At the r2SCAN+U level, SrMn2O5 [Cmmm] shows an average volume per atom of 10 Å³ per atom. At the r²SCAN level, RbCrH4 [P-62m] shows a net magnetic moment μ of 0.0 μ_B/atom. According to r²SCAN, NaMgAlF6 [P21] has an average volume per atom of 12 Å³ per atom. According to r²SCAN, YCo5 [P-3m1] (remark: the magnetic order is undecided) has a maximum local moment m_max of 2.00 μ_B, a volume magnetization μ0M of 0.00 T, a modulus of the electron spin polarization P(EF) of 0.0 % and an energy gain of the FM state over the most stable alternative spin configuration of -1 meV per magnetic atom. In the lab, YCo5 (P6/mmm) shows an ordered moment of 1.72 μB (for Co, polarized neutron diffraction). In the lab, YCo5 (hexagonal, P6/mmm) shows a saturation magnetisation of 1.06 T. At the r2SCAN+rVV10 level, BaHgSn [P63/mmc] shows a net magnetic moment μ of 0.0 μ_B/atom. At the r²SCAN level, Ag2Cd [P-62m] (spin-paired calculation) shows a density of 9.91 g/cm^3, a cohesive energy Ec of 2.30 eV/atom and a total density of states (TDOS) at EF of 0.29 per eV per atom. According to r²SCAN, YPb [Pnma] has a formation energy from the elements of -0.7 eV/atom. According to r²SCAN, RbZn4As3 [P4/mmm] (gap: HSE06, wavelength: 589, thickness: 500) has a computed Kane energy at the minimum direct band gap of 0.05 eV. According to r²SCAN, Gd2NiSi2 [Cmcm] has a net magnetic moment μ of 3.0 μ_B/atom. According to GGA-PBE, Pt2HfAl [P63/mmc] has a density of 14.32 g/cm^3, an energy relative to competing phases of -55 meV atom⁻¹, a cohesive energy Ec of 6.36 eV/atom and a total density of states (TDOS) at EF of 0.50 per eV per atom. At the the learned potential PET-MAD, at its own relaxed structure and not DFT's level, Pd2Pt7Pb [I4/mmm] shows a volume V after geometry optimisation with a machine-learned force field of 16.05 Å³ per atom, a MLFF-predicted E_form after MLFF relaxation of -0.100 eV/atom and an energy relative to competing phases from a machine-learning potential at its own optimized geometries of 9 meV atom⁻¹. At the r2SCAN+rVV10 level, NaLiGeS3 [P21] shows a density of 2.48 g/cm^3 and a cohesive energy Ec of 3.67 eV/atom.